We ran r2SCAN+rVV10 on MnGeF$_4$ (R-3m, rhombohedral) and found that its bulk modulus B is 108 GPa.
We ran HSE06@PBE on Mg$_2$ZnO$_3$ (I4/mmm, tetragonal) (under biaxial strain of +1% in the (100) plane, other dimensions fixed) and found that its calculated band gap is 4.16 eV.
We ran r2SCAN meta-GGA on Cd$_2$Mg$_6$S$_5$Te$_3$ (P3m1, trigonal) ((0001) biaxial strain, ε = -1%) and found that its calculated min. direct gap is 0.921 eV.
When CdGe$_2$ZnO$_4$ (Imm2, orthorhombic) (constrained to the CdSn$_2$ZnO$_4$ lattice) is calculated with r2SCAN+rVV10, the calculated band gap is 1.10 eV.
We ran rVV10 on TeSe$_2$ (C2, monoclinic) and found that its bulk modulus B is 28 GPa.
When TaTiIr$_6$ (P-6m2, hexagonal) is calculated with DFT (PBEsol), the N(E) within ~0.2 eV of E$_F$ is 0.625 states/eV per atom.
When ZrO2 (monoclinic, P21/c) is measured, the smallest direct gap is 5.3 eV (electron energy loss spectroscopy). We ran HSE06 hybrid DFT on ZrO2 (Pbcn) and found that its calculated min. direct gap is 5.981 eV.
We ran DFT (PBEsol) on U$_2$Zr (P6/mmm, hexagonal) and found that its volume is 19.7 A^3/atom.
We ran DFT (PBEsol) on Mg$_2$PdO$_3$ (Immm, orthorhombic) (strained +6.75% in shear between [100] and [010]) and found that its N(E) within ~0.2 eV of E$_F$ is 0.617 states/eV per atom, its E$_{strain}$ is 11.14 meV atom⁻¹ and its stress in shear is 5.277 GPa.
When Zr$_5$FeZn$_4$ (P4/mmm, tetragonal) is calculated with SevenNet-l3i5 (machine-learned potential) (remark: doubtful: it relaxed to a cell whose proportions differ from the given one's by over 8%), the volume is 18.2 A^3/atom.
When Sc$_3$Au$_2$Zn$_2$In$_2$ (Cm, monoclinic) is calculated with r2SCAN meta-GGA, the θ$_D$ from elastic constants is 287.1 K.
When HfCuSi (P6$_3$/mmc, hexagonal) is calculated with HSE06 hybrid DFT, the E$_f$ is -0.58 eV/atom.
When In$_5$Al$_3$P$_4$Sb$_4$ (R3m, rhombohedral) is calculated with PBEsol+D3(BJ) (remark: doubtful: it includes the strain energy of another functional's geometry), the E$_f$ is -0.06 eV/atom.
We ran DFT (PBEsol) on ZrPo (P6$_3$/mmc, hexagonal) and found that its VRH shear modulus G is 51.62 GPa, its Young's modulus E in the Hill approximation is 129.2 GPa, its second-order elastic constant C$_{11}$ is 133.9 GPa, its second-order elastic constant C$_{12}$ is 42.93 GPa, its second-order elastic constant C$_{13}$ is 69.37 GPa and its second-order elastic constant C$_{33}$ is 160.9 GPa.
When NbCo$_8$ (I4/mmm, tetragonal) is calculated with SevenNet-0 (machine-learned potential), the bulk modulus B is 174 GPa.
When Co3Au3Sn2 (Pm) (+2% uniaxial strain along [010], other dimensions held) is calculated with HSE12s, the magnetic moment per atom is 0.00 Bohr magnetons per atom.
When YIn4 (P21/m) is calculated with rev-vdW-DF2, the volume is 25.3 A^3/atom.
We ran SevenNet-l3i5 (machine-learned potential) on NiAgAl$_4$ (P4/mmm, tetragonal) and found that its VRH shear modulus G is 28.03 GPa, its Young's modulus E in the Hill approximation is 76.32 GPa, its second-order elastic constant C$_{11}$ is 127.9 GPa, its second-order elastic constant C$_{12}$ is 80.76 GPa, its second-order elastic constant C$_{13}$ is 75.16 GPa and its second-order elastic constant C$_{33}$ is 112.1 GPa.
When PtCuPS$_2$ (Cmc2$_1$, orthorhombic) is calculated with HSE06 hybrid DFT, the calculated min. direct gap is 1.269 eV.
We ran HSE06 hybrid DFT on Cs$_3$RhClF$_5$ (Cm, monoclinic) (constrained to the Rb$_3$RhClF$_5$ lattice) and found that its calculated min. direct gap is 4.274 eV.
We ran r2SCAN meta-GGA on HfMnCoRh (F-43m) and found that its volume is 14.9 A^3/atom.
We ran r2SCANh on Mg$_2$CdZn$_2$Se$_5$ (I-4m2, tetragonal) and found that its calculated min. direct gap is 2.672 eV.
When CTe$_2$ (Pbcn, orthorhombic) is calculated with HSE06+D3 (remark: doubtful), the m$_e$* is 0.74 m_0.
We ran rVV10 on Ne (Im-3m, cubic) (at a pressure of 1.5 GPa) (remark: doubtful: two programs disagree under rVV10) and found that its volume is 15.2 A^3/atom.